Simulation summary

Na2TlBiI4Br2 (P1) was studied in HSE06 hybrid DFT, where its calculated electronic band gap equals 3.1 eV.

Within DFT (PBEsol), ordered Mg0.75Zn0.25O (Pmm2) is found to have a calculated electronic band gap of 1.8 eV.

ordered ZrTaSi0.75Ge0.25 (I4mm) was studied in r²SCAN+rVV10, where its calculated electronic band gap equals 0.0 eV.

Within WC, ZnS (zinc sulphide) (P4_2/mnm) is found to have a calculated electronic band gap of 2.1 eV. Measurements on ZnS (β, F-43m) find a band gap of 3.54 eV (300 K).

Within HISS+SOC, LaRhIn5 (P4/mmm) is found to have a calculated electronic band gap of 0.0 eV. As measured, it has a band gap of 0 eV (a metal, no gap).

ordered Ba0.5Ca0.5CuZn (P-3m1) was studied in DFT-LDA, where its calculated electronic band gap equals 0.0 eV.

Within evGW0@r²SCAN, AlIn3P2AsSb (P1) is found to have a calculated electronic band gap of 1.3 eV.

Within HSE06 hybrid DFT, Na2TeCl4I2 (I4/m) is found to have a calculated electronic band gap of 1.7 eV.